Simulation summary

When orthorhombic-I hafnium oxide (Pbca, No. 61) (+0.8% equibiaxial strain in (001)) is calculated with LDA, the calculated electronic band gap is 3.79 eV. Experimentally, unstrained HfO2 (monoclinic, P21/c) has a band gap of 5.31 eV (powder, 300 K, diffuse reflectance).
We ran r²SCAN on niobium pentoxide (P2_1/m, No. 11) and found that its calculated electronic band gap is 3.07 eV. In experiments on Nb2O5 (phase not stated), the band gap is 3.48 eV.
When BaSrZr2O6 (Pmm2) is calculated with LDA, the V/N is 14.1 Å³ per atom.
When HgZn5S4Se2 (Cm, No. 8) is calculated with PBE+D3, the calculated minimum direct band gap is 1.127 eV.
When Co2InFeO5 (P6_3/mmc, No. 194) is calculated with PBE+U, the maximum local spin moment is 4.300 μB.
We ran optB88-vdW on rock-salt indium nitride (Fm-3m, No. 225) and found that its V/N is 13.3 Å³ per atom. Measurements on InN (P63mc) find a volume of 15.39 Å³/atom (diffraction).
When KBaTi2O6 (P4/mmm, No. 123) (+1.6% equibiaxial strain in (001)) is calculated with SevenNet-0 (machine-learned potential), the V/N is 13.1 Å³ per atom.
When ZrVCN (P4/mmm, No. 123) (in the unit cell of ZrNbCN) is calculated with HSE, the calculated electronic band gap is 0.00 eV.
We ran LDA on ordered Ba0.5Ca0.5FCl (P4mm, No. 99) and found that its V/N is 18.7 Å³ per atom.
We ran GGA-PBE on Pb4C3Ge (P-4m2, No. 115) (remark: doubtful) and found that its mean density of states in a window of roughly ±0.2 eV centred on E_F is 0.169 states/eV per atom.
When B4NP3 (Pmm2, No. 25) (in the unit cell of B4NAs3) is calculated with GGA-PBE, the average distance from each atom to its closest neighbor is 1.859 Å and the mean distance between the phosphorus site and the 4 closest atoms is 2.041 Å.
We ran GW (G₀W₀@PBE) on ordered Ga0.75Al0.25N (P-43m, No. 215) (+3% equibiaxial strain in (110)) and found that its calculated electronic band gap is 3.17 eV. Measurements on Ga0.75Al0.25N (alloy, P63mc) find a band gap of 3.95 eV (film, 106 nm, 300 K, spectroscopic ellipsometry).
When LaLuNb2O8 (I-4, No. 82) is calculated with mBJ (remark: doubtful), the hole effective mass (harmonic mean over directions) is 2.610 m_0.
When Ruddlesden–Popper Sr3Co2O5Cl2 (+1% equibiaxial strain in (001)) is calculated with GGA-PBEsol, the ε_zz (z normal to the (001) plane) is -1.356 %.
We ran r²SCAN on HfGeO4 (P-4m2) (remark: doubtful) and found that its hole effective mass (harmonic mean over directions) is 1.626 m_0.
When AgCuCl2 (P3m1, No. 156) (-2.4% equibiaxial strain in (0001)) is calculated with PET-OMat-S (machine-learned potential) (remark: without LO-TO splitting), the highest phonon wavenumber at q = 0 (without LO–TO splitting) is 256 1/cm.
We ran AM05 on SrMgNi4O8 (I-4m2) (no spin) (remark: doubtful: it includes the strain energy of another functional's geometry) and found that its energy with respect to the ferromagnetically initialized state is 38.41 meV per Ni atom.
We ran r²SCAN on Ca2Y2CBi2 (P-6m2, No. 187) (remark: doubtful) and found that its mean density of states in a window of roughly ±0.2 eV centred on E_F is 0.080 states/eV per atom.
We ran PW91 on BiP3Se2Te4 (Imm2, No. 44) (P = 2 GPa) and found that its mean density of states in a window of roughly ±0.2 eV centred on E_F is 0.541 states/eV per atom.
We ran LDA on ordered In0.5Al0.5YN2 (P-4m2, No. 115) and found that its V/N is 14.3 Å³ per atom.
We ran Vashishta (force field) on alpha-quartz SiO2 (P3221) (-1% uniaxial strain along [11-20]) and found that its V/N is 12.5 Å³ per atom. When unstrained SiO2 (P3221) is measured, the volume is 12.56 Å³/atom (diffraction).
When GeZr3O8 (R-3m, No. 166) is calculated with GGA-PBEsol, the V/N is 10.4 Å³ per atom. Experimentally, GeZr3O8 (I-42m) has a volume of 10.91 Å³/atom (diffraction).
When CrWN2 (P-6m2, No. 187) is calculated with GGA-PBE, the calculated electronic band gap is 0.00 eV.
We ran HSE on alpha-cristobalite-like carbon dioxide and found that its calculated electronic band gap is 8.86 eV.